First-principles data

Within PBE, B2 AuMg (space group Pm-3m) is found to have a volume per atom of 18.0 Å³/atom. As measured, AuMg (Pm-3m) has a volume of 17.48 Å³/atom (diffraction).
OSe3Zn4 (space group P-43m, #215) was studied in revPBE+D3(BJ), where its volume per atom equals 19.4 Å³/atom.
Within vdW-DF-cx, GeNbTi (space group P3m1, #156) is found to have a volume per atom of 17.2 Å³/atom.
ordered ZnS0.5Te0.5 (space group P3m1, #156) ((0001)-plane biaxial strain: +1%) was studied in PBE, where its volume per atom equals 24.9 Å³/atom.
W (space group Im-3m, #229) was studied in r2SCAN, where its volume per atom equals 15.9 Å³/atom. As measured, W (Im-3m) has a volume of 15.85 Å³/atom (298 K, diffraction).
Within r2SCAN, rhombohedral GeTe is found to have a volume per atom of 27.9 Å³/atom. As measured, GeTe (Fm-3m) has a volume of 26.81 Å³/atom (diffraction).
AgAl (space group P4/mmm, #123) was studied in LDA, where its volume per atom equals 15.6 Å³/atom. Experimentally, AgAl (R-3m) has a volume of 17.18 Å³/atom (diffraction).
Within PBEsol, AlBNP (space group P3m1, #156) (+0.5% strain applied along the [11-20] axis) is found to have a volume per atom of 11.5 Å³/atom.
PtZn (space group Pm-3m, #221) was studied in PBEsol, where its volume per atom equals 13.9 Å³/atom. In experiments on PtZn (P4/mmm), the volume is 14.40 Å³/atom (diffraction).
CHfN2Ti2 (space group I4mm, #107) was studied in SevenNet-l3i5 (machine-learned potential), where its volume per atom equals 10.7 Å³/atom.
Within LDA, ordered Cd0.5Hg0.5Se (space group P-4m2, #115) is found to have a volume per atom of 27.6 Å³/atom.
ordered Ga0.5Al0.5As (space group P3m1, #156) was studied in PET-OMAD-S (machine-learned potential), where its volume per atom equals 22.8 Å³/atom.
antifluorite Mg2Ge (space group Fm-3m) (at 1.5 GPa) was studied in PBE, where its volume per atom equals 21.4 Å³/atom.
Within GFN1-xTB (tight binding), 3C-CSi (+1.5% strain applied along the [111] axis) is found to have a volume per atom of 11.4 Å³/atom. As measured, unstrained CSi (F-43m) has a volume of 10.35 Å³/atom (diffraction).
Within PET-MAD-S 1.6 (machine-learned potential), BN (space group F-43m, #216) ((110)-plane biaxial strain: -3%) is found to have a volume per atom of 5.5 Å³/atom. Experiment gives unstrained BN (F-43m) a volume of 5.91 Å³/atom (diffraction).
Within r2SCAN+D3(BJ), 1T-S2Sn is found to have a volume per atom of 22.9 Å³/atom.